crystal	space group	system	expt.	method	calculated energy gap [eV]
tetragonal Hf1 Te1	I41md	-	-	HLE17	0.00
triclinic C3H5NS2	P-1	-	-	PBE0	4.76
ordered In0.75Ga0.25Te	-	ultrathin sheet, uniaxial Δa/a0 = +0.75%, with a the shortest lattice vector	-	r2SCAN	1.58
rhombohedral ordered In0.6Al0.4P0.4Sb0.6	R3m	[1-100] axis strained by +2.4%, remaining dimensions unchanged	-	PBEsol	0.00
Sr4Ni3Sb	Pmm2	-	-	HSE06	0.00
triclinic Al1 B1 Cu2 S4	P1	-	-	HSE06	1.87
Au4CuIn4	I-42m	-	-	HSE06	0.00
monoclinic Pb6 S3 Se1 Te2	Cm	-	-	r2SCANh	1.17
carbon dioxide phase III	-	+0.75% equibiaxial strain in (010)	-	rVV10	6.24
rhombohedral Ag1 Co2 Cu1	R-3m	all spins aligned parallel	-	MS-B86bl	0.00
tetragonal Ag4 As1 Ba2 Sn3	P-4m2	-	-	LAK	0.00
tetragonal Al4 Co5 Si1	P4/mmm	-	-	HSE06	0.00
orthorhombic N2 Sc4 Te3	Pnma	+1.5% uniaxial strain parallel to [100]	-	r2SCANh	1.79
orthorhombic Ca3 O1 Si1	Imma	-	band gap = 0.87 eV (powder, diffuse reflectance)	Hartree-Fock	5.33
hexagonal Ag3 Al2 Ta1	P63/mmc	-	-	PBEsol	0.00
rhombohedral Mg1 Pb4 S2 Se3	R-3m	-	-	HSE06	0.81